- OsMoTa2 (#225), under biaxial strain of +3% in the (111) plane: DFT-LDA density of states within about 0.2 eV of the Fermi level 0.276 states/eV per atom, mean Fermi velocity 4.521 10⁵ m/s
- ordered Sc2Sn0.5Ge0.5Se (#10): vdW-DF3-opt2 density of states within about 0.2 eV of the Fermi level 0.288 states/eV per atom
- sinoite (Si2N2O), under +1.2% shear between [100] and [001]: DFT (PBEsol) energy relative to the unstrained cell 0.305 meV/atom, shear stress 0.669 GPa
- HfTiAsP (P63mc): PET-MAD-S 1.6 (machine-learned potential) formation energy -1.30 eV per atom
- GeTiO3 (#99), P = 8 GPa: HSE06 hybrid DFT calculated band gap 2.62 eV
- PdN2F14 (#87): rev-vdW-DF2 volume 13.1 Å³ per atom
- AlSe2 (P-1): r2SCAN+D3(BJ) volume 25.9 Å³ per atom
- Sc4Ca2BaO9 (#166): mBEEF hole mass (harmonic mean over directions) 1.455 m_e
- Sn5Ba (#191): HISS calculated band gap 0.00 eV; vs measured: band gap 0 eV (a metal, no gap)
- Al4Co4TaTi3 (#25): r2SCAN-L (remark: doubtful: it includes the strain energy of another functional's geometry) formation energy -0.26 eV per atom
- Na2TeF6 (#162), ordering with P-31m symmetry, 33% of pairs unlike: MS2 formation energy -1.93 eV per atom
- C7H8S (#4), P = 2 GPa: SCC-DFTB+LJ (tight binding) (remark: doubtful) electron effective mass 6.12 electron masses